Q: What does DFT (PBEsol) give for La3YLu2O9 (P3m1) (+1% uniaxial strain along [0001])?
A: The volume is 14.4 Å³/atom.

Q: What does HSE06 hybrid DFT give for Hf2FeIr3 (Cmmm) (+1.5% uniaxial strain along [001])?
A: The calculated bandgap is 0.00 eV.

Task: estimate the DFT (PBEsol) result for Ba2CuO2F (R-3m) (remark: without LO-TO splitting).
Answer: highest-frequency Γ mode without LO–TO splitting 643 cm⁻¹

Q: What does BLYP give for CrNi7 (Fm-3m, #225)?
A: The magnetic moment is 0.57 μB/atom.

Measurements on NpCl3 (P63/m) find a volume of 25.36 Å³/atom (diffraction).
Q: What does MS0 give for NpCl3 (neptunium trichloride) (P63/m, #176)?
A: The volume is 25.1 Å³/atom.

Q: What does r2SCAN+D3(BJ) give for ZrPt2Se6 (C2/m)?
A: The mh* (harmonic average over directions) is 0.646 m0.

Task: estimate the HSE06+D3 result for Li2TiBr6 (P-31m).
Answer: lattice constant a 6.546 Å, lattice constant c 6.340 Å, D_calc 3.819 g/cm3 and average nearest-neighbour interatomic distance 2.546 Å

Task: estimate the r2SCAN meta-GGA result for Ag3Cu3Al (R3m).
Answer: density of states within about 0.2 eV of the Fermi energy 0.258 states/eV per atom

In experiments on K2ReF6 (P-3m1), the volume is 15.34 Å³/atom (diffraction).
Q: What does r2SCAN meta-GGA give for K2ReF6 (potassium hexafluororhenate(IV)) (P-3m1, #164)?
A: The volume is 14.9 Å³/atom.

Task: estimate the SevenNet-0 (machine-learned potential) result for Ta2Co2AlAs (I-42d).
Answer: elastic tensor component C11 208.5 GPa, elastic tensor component C12 136.0 GPa, elastic tensor component C13 143.1 GPa, elastic tensor component C33 197.3 GPa and elastic tensor component C44 -0.51 GPa

Q: What does PET-OMAD-S (machine-learned potential) give for K2Pd (P6/mmm, #191)?
A: The elastic tensor component C44 is 3.19 GPa and the ν (Hill average) is 0.337.

Q: What does DFT (PBEsol) give for Sr2IrBiO6 (P-1, #2) (remark: not the ground state)?
A: The lattice constant a is 5.677 Å, the length of lattice vector b is 5.778 Å, the lattice constant c is 5.897 Å, the D_calc is 7.920 g/cm3 and the average nearest-neighbour interatomic distance is 2.108 Å.

Task: estimate the rVV10 result for TaNiTe5 (Cmcm).
Answer: B0 36 GPa

Q: What does DFT (PBEsol) give for Al6N5Sb (R3, #146)?
A: The calculated bandgap is 1.21 eV.

Q: What does r2SCAN meta-GGA give for SnHg3STe3 (P3m1)?
A: The ΔHf is -0.18 eV atom⁻¹.

Task: estimate the r2SCAN+D3(BJ) result for C34H28N4 (C2/m) (at 1.5 GPa) (remark: doubtful: two programs disagree under rVV10).
Answer: volume strain εV -9.509 %

Q: What does r2SCAN meta-GGA give for Lu3Ru2Zn4 (C2/m, #12)?
A: The B0 is 95 GPa.

Q: What does DFT (PBEsol) give for RbInS2 (R-3m, #166) (at the lattice parameters of RbRhS2)?
A: The B0 is 113 GPa.

Q: What does DFT (PBEsol) give for Ta3NbN4 (Imm2)?
A: The density of states within about 0.2 eV of the Fermi energy is 0.049 states/eV per atom.

Task: estimate the r2SCAN meta-GGA result for Ca3Cd2AsP3 (Cm).
Answer: Cd-site bond length averaged over the 4 nearest neighbours 2.649 Å

Q: What does GLLB-SC give for WSSe (P-6m2) (+0.5% biaxial strain in the (0001) plane)?
A: The mh* (harmonic average over directions) is 0.728 m0.

Task: estimate the HSE06 hybrid DFT result for CsRbK2Sr4Bi4 (I4mm) (+1.6% biaxial strain in the (001) plane, other dimensions held).
Answer: absorption edge at α = 10 μm⁻¹ 2.064 eV, 589 nm reflectivity 29.00 %, refractive index at 589 nm 3.246, k at 589 nm 0.509, refractive index at 193 nm 0.944 and k at 193 nm 1.178

Q: What does SCAN+rVV10 give for TiMo2Si3C6 (P3m1)?
A: The ΔHf is 0.00 eV atom⁻¹.

Task: estimate the PET-OMat-S+D3(BJ) (machine-learned potential) result for C2H6Hg (P21/c, #14) (at p = 1.5 GPa).
Answer: volume 9.5 Å³/atom